According to r2SCAN, a Sr3WO6(11-20) slab (space group #148) (remark: may be polar) has a specific surface energy of 1.48 J/m2.

According to r2SCAN, V_Ta^{×} in perovskite KTaO3 has a change in total supercell magnetisation on introducing a vacancy of 1 Bohr magnetons.

At the r2SCAN level, GdCo2 (space group #227) shows a cell volume per atom of 15.6 Å^3/atom.

At the the study of doping limits (r2SCAN+rVV10, against HSE06's band edges) level, Sb2Te3 (space group #62) shows an n-type Fermi-level pinning position below the conduction band edge of 0.29 eV.

According to r2SCAN, a K2CuAsSe4(012) slab (space group #70) (remark: perhaps lowered by a distortion) has a specific surface energy of 0.19 J/m2.

At the r2SCAN level, Zr7SnV16O56 (space group #148) shows a cell volume per atom of 17.4 Å^3/atom.

According to LDA, a SrPd5(11-20) slab (space group #191) has a specific surface energy of 1.66 J/m2.

At the r2SCAN+rVV10 level, La4O4S3 (space group #38) shows a calculated energy gap of 2.65 eV.

At the HSE06 level, AgHg2AlS4 (space group #121) shows a heat of formation of -0.57 eV per atom.

At the r2SCAN level, Pd4Ag4Au (space group #139) shows a ρ of 12.02 g/cm³, an energy above the convex hull of competing phases of 8 meV/atom, an energy of cohesion of 3.55 eV per atom and a total DOS at the Fermi energy of 0.34 per eV per atom.

At the r2SCAN level, B2 NiAl shows a minimum swap energy ΔE_swap over pairs of unlike atoms of 2.38 eV.

According to HSE06, KBaPO4 (space group #62) has a calculated minimum direct band gap of 6.91 eV and a calculated band gap including spin-orbit coupling of 6.91 eV.

According to HSE06, Cd2SnGeN4 (space group #31) has a calculated minimum direct band gap of 0.96 eV.

At the HSE06 level, InPaO4 (space group #141) shows a calculated minimum direct band gap of 3.91 eV and a calculated band gap including spin-orbit coupling of 3.87 eV.

According to r2SCAN+rVV10, FeB-type HfB (space group #62) has a heat of formation of -0.81 eV per atom. In the lab, HfB (phase not stated) shows a formation enthalpy of -47 kcal/mol, or -1.02 eV/atom (298 K).

According to a search for surface states (r2SCAN+rVV10), Ag2Ga2Se3S (space group #5) (face: (0 0 1)) has a calculated total extent of surface states into the band gap of 0.01 eV, a calculated intrusion of filled surface bands into the bulk gap of 0.01 eV and a calculated extension of empty surface states into the gap from the conduction band edge of 0.00 eV.

According to r2SCAN, LiBeP (space group #129) has a cell volume per atom of 13.0 Å^3/atom. Experiment gives it a volume of 13.15 Å³/atom (diffraction).

According to r2SCAN, Zn7RuO2(O2)7 (space group #1) has a heat of formation of -0.86 eV per atom.

At the r2SCAN+rVV10 level, a LiSc3Pt4(110) slab (space group #229) shows a specific surface energy of 1.45 J/m2.

At the the study of a defect in DD-RSH-CAM (with r2SCAN's lattice and size correction) level, Fe_i in Zn5Al2S8 (space group #119) shows an EC − ED (DD-RSH-CAM) of 0.20 eV and a DD-RSH-CAM depth of the defect's deepest level from the nearer band edge of 0.83 eV.

At the r2SCAN+U level, CaNiVO(PO4)2 (space group #62) shows a compression modulus of 94 GPa.

At the the study of doping limits (r2SCAN, against HSE06's band edges) level, Cu2BeGeTe4 (space group #82) shows an n-type Fermi-level pinning position below the conduction band edge of 0.19 eV, a p-type doping limit relative to the valence band maximum of -0.15 eV and a lower of the n-type and p-type doping limits of -0.15 eV.

According to r2SCAN+rVV10, AlTi2O5 (space group Cmcm) (remark: the magnetic order is undecided) has a maximum local moment m_max of 0.33 Bohr magnetons, a μ_0M_s of 0.14 T and a magnetic energy difference ΔE = E_other − EFM (lowest-energy other order) of 4 meV per magnetic atom.

At the the study of adsorption in HSE06+D4 (starting from r2SCAN's structures) level, a Ca2ZrO4(010) slab (space group #55) shows an adsorption energy ΔE_F calculated with HSE06+D4 of 0.889 eV.